DFT results

CdHfZn in I4mm / PBEsol / mean density of states in a window of roughly ±0.2 eV centred on EF: 0.536 states/eV per atom / mean Fermi speed: 5.487 10⁵ m/s / Voigt–Reuss–Hill shear modulus: 46.88 GPa / modulus of elasticity (Hill average): 121.7 GPa / c11: 144.0 GPa / c12: 85.17 GPa
NaAgF6 in R-3m, pressurized to 1.5 GPa / PBEsol / volume: 12.8 A^3/atom
Rh4AgLi in Pmmm, shear strain of +2.4% between the [010] and [001] directions / v2-sregTM / mean density of states in a window of roughly ±0.2 eV centred on EF: 1.145 states/eV per atom
TaVGa2 in Pm / PBEsol / volume: 15.1 A^3/atom
AgAlSiSe4 in I-4 / PBEsol (remark: without LO-TO splitting) / highest-frequency Γ mode without LO–TO splitting: 414 cm^-1
reidite (ZrSiO4) in I41/a, +2.4% biaxial strain in the (001) plane / PET-OMAD-S+D3(BJ) (machine-learned potential) / volume: 9.9 A^3/atom [lab value: unstrained ZrSiO4 (I41/a): volume = 10.09 Å³/atom (diffraction)]
YGa3N4 in I-42m / r2SCAN+rVV10 / volume: 12.8 A^3/atom
CdAlAsTe in R3m / PET-OMAD-S (machine-learned potential) / bulk modulus B: 52 GPa
RhAl3 in C2/c / HSE06 / theoretical energy gap: 0.00 eV
Mg3Sn2ZnO6 in Pm / rVV10 / bulk modulus B: 99 GPa
Al4CO4 in Cmc21 / r²SCAN / ΔHf: -2.52 eV atom⁻¹ [lab value: formation enthalpy = -2303 kJ/mol (powder, 298.15 K, vapour pressure measurements)]
Pb3CdSSe3 in Imm2 / HSE06 / theoretical energy gap: 1.34 eV